AlP in P63/mmc
functional: DFT-HSE06
calculated direct gap Eg,dir: 1.814 eV
experimental value: AlP (F-43m): smallest direct gap = 3.62 eV (experimental value from Madelung's handbook)

SiGeN₂O in P2₁, No. 4, +2% biaxial strain in the (100) plane, other dimensions held
functional: HSE06@PBE
calculated direct gap Eg,dir: 5.013 eV

LiScO2 in P63/mmc
functional: DFT-HSE06
calculated direct gap Eg,dir: 5.452 eV

beta-quartz silicon(IV) oxide, at 4 GPa
functional: PBE0@PBE
calculated direct gap Eg,dir: 8.562 eV
experimental value: SiO2 (P42/mnm) at ambient pressure: optical gap = 8.75 eV (single crystal, 290 K, optical absorption threshold)

SnGeSe₄ in P3̄m1, No. 164
functional: r2SCAN+rVV10
remark: doubtful: the gap is so narrow that the bands may be crossed or inverted
calculated direct gap Eg,dir: 0.568 eV

stannous iodide, 2D form
functional: LDA+SOC
calculated direct gap Eg,dir: 2.121 eV

SrTiO3 in Pm-3m, on the lattice of SrFeO3
functional: DFT-PBEsol
calculated direct gap Eg,dir: 2.236 eV
experimental value: unstrained SrTiO3 (perovskite, Pm-3m): smallest direct gap = 3.75 eV (ellipsometry)

In₂ScAlN₄ in Pm, No. 6, +3% biaxial strain in the (100) plane
functional: DFT (LDA)
calculated direct gap Eg,dir: 1.099 eV